Simulation summary

| Compound | Space group | Case | measured | Method | Volume [Å³ per atom] |
|---|---|---|---|---|---|
| Rb2InGe4As7 | Cm | no spin | - | r2SCAN+rVV10 | 28.1 |
| hexagonal NbS (niobium monosulfide) | #187 | - | volume 15.55 Å³/atom (diffraction) | r2SCAN | 15.6 |
| hexagonal SnPt2Tb | #194 | - | - | r2SCAN | 20.2 |
| orthorhombic Zr2ScN2 | #71 | - | - | r2SCAN | 14.5 |
| monoclinic Ti6Ba2O13 | #12 | - | - | r2SCAN+U | 12.8 |
| tetragonal HgMgSi2P4 | #82 | - | - | r2SCANh | 20.9 |
| double perovskite barium indium tantalate | - | - | - | r2SCAN0 | 14.1 |
| tetragonal Zn3Ni4Si | #123 | - | - | r2SCAN | 11.4 |
| Dy2Se2S | Immm | - | - | r2SCAN+rVV10 | 27.3 |
| rhombohedral Sn3Se4 | #166 | - | - | optB86b-vdW | 26.7 |
| orthorhombic LaO3 | #63 | - | - | r2SCANh | 13.4 |
| pyrochlore calcium pyroantimonate | - | - | volume 12.27 Å³/atom (diffraction) | r2SCAN | 12.6 |
| hexagonal GaCd2Pd | #194 | - | - | r2SCAN | 18.5 |
| Hg3ZrTe2Cl6 | P21/c | - | - | r2SCAN+rVV10 | 29.1 |
| orthorhombic Zr3CBi | #63 | - | - | PBEsol | 19.0 |
| tetragonal SrTe3O8 | #84 | - | volume 13.15 Å³/atom (295 K, diffraction) | r2SCAN | 13.3 |